Formula  Space group  Functional  Remark  Result  expt.
Na2Au2Ba2TeSe3  P1  r²SCAN  doubtful  hole mass (harmonic mean over directions) 0.708 m_e  -
Mo3 S8 W1  No. 187  GFN1-xTB (tight binding)  doubtful: it relaxed to a cell whose proportions differ from the given one's by over 8%  hole mass (harmonic mean over directions) 0.861 m_e; shear modulus (Hill average) 27.13 GPa; Young's modulus (Hill average) 70.06 GPa; elastic constant C11 163.1 GPa; elastic constant C12 41.56 GPa  -
Al1 As4 Ga4 In1 P2  No. 21  PBEsol+D3  -  hole mass (harmonic mean over directions) 0.163 m_e  -
La2 Na1 O6 Ru1  No. 12  HSEsol  not the ground state  hole mass (harmonic mean over directions) 2.044 m_e; shear modulus (Hill average) 37.14 GPa; Young's modulus (Hill average) 100.1 GPa; largest spin moment on one atom 1.813 μB; Poisson's ratio (Hill average) 0.348; longitudinal speed of sound in a polycrystal 4.968 km/s  La2 Na1 O6 Ru1 (P21/c): ordered moment = 1.87 μB (for Ru, at 4 K, by neutron diffraction, on a powder)
Ge1 Si5 Sn2  No. 6  r²SCAN  doubtful: the gap is so narrow that the bands may be inverted  hole mass (harmonic mean over directions) 0.150 m_e  -
Al3 As2 Sb1  No. 156  GGA-PBEsol  -  hole mass (harmonic mean over directions) 0.225 m_e; shear modulus (Hill average) 34.79 GPa; Young's modulus (Hill average) 88.42 GPa; elastic constant C11 116.3 GPa; elastic constant C12 40.14 GPa  -
Ca5Bi2O2  P4/mmm  mBEEF  -  hole mass (harmonic mean over directions) 0.229 m_e  -
Nb3ReS8  R3m  r2SCAN+D3(BJ)  -  hole mass (harmonic mean over directions) 1.139 m_e  -